Calculated properties

tetragonal PdAuAgIn [I$\bar{4}$m2], (100) biaxial strain, ε$_{∥}$ = -3.6%, ε$_{⊥}$ = 0 by PBEsol → calculated band gap 0.00 eV
trigonal Sb$_{2}$GaN$_{2}$As [P3m1] by HSEsol → calculated band gap 0.72 eV
monoclinic NaIn$_{2}$GaI$_{4}$ [P2/m], uniaxial strain ∥ [001]: +1.5% by TPSSh → calculated band gap 1.88 eV
La3Ni2O6 [I4/mmm] by vdW-DF-cx → calculated band gap 0.00 eV
orthorhombic Pb$_{4}$SSe$_{3}$ [Pmmm] by HSE06 → calculated band gap 0.72 eV
InGa3Sb4 [Pmm2] by HSE06 → calculated band gap 0.51 eV; vs measured: Ga0.75In0.25Sb (alloy, F-43m): band gap = 0.5 eV (polycrystal, 300 K, electrical and optical)
tetragonal Ba$_{4}$SrO$_{5}$ [I4/m], sheared by +3.38% between the [110] and [001] axes by r2SCAN+D4 → calculated band gap 2.51 eV
monoclinic As$_{4}$O$_{2}$S$_{2}$TeSe [Cm] by HSE06+D3(BJ) → calculated band gap 1.20 eV
tetragonal LaRuSi$_{3}$ [I4mm] by r²SCAN → calculated band gap 0.00 eV; vs measured: band gap = 0 eV (a metal, no gap)
orthorhombic GaAl$_{3}$P$_{3}$Sb [Amm2] by HSE06 → calculated band gap 1.01 eV
SnPb3C2Ge2 [Pmm2] by SOGGA → calculated band gap 0.00 eV
rhombohedral Rb$_{4}$KH$_{5}$ [R$\bar{3}$m] by DSH → calculated band gap 5.86 eV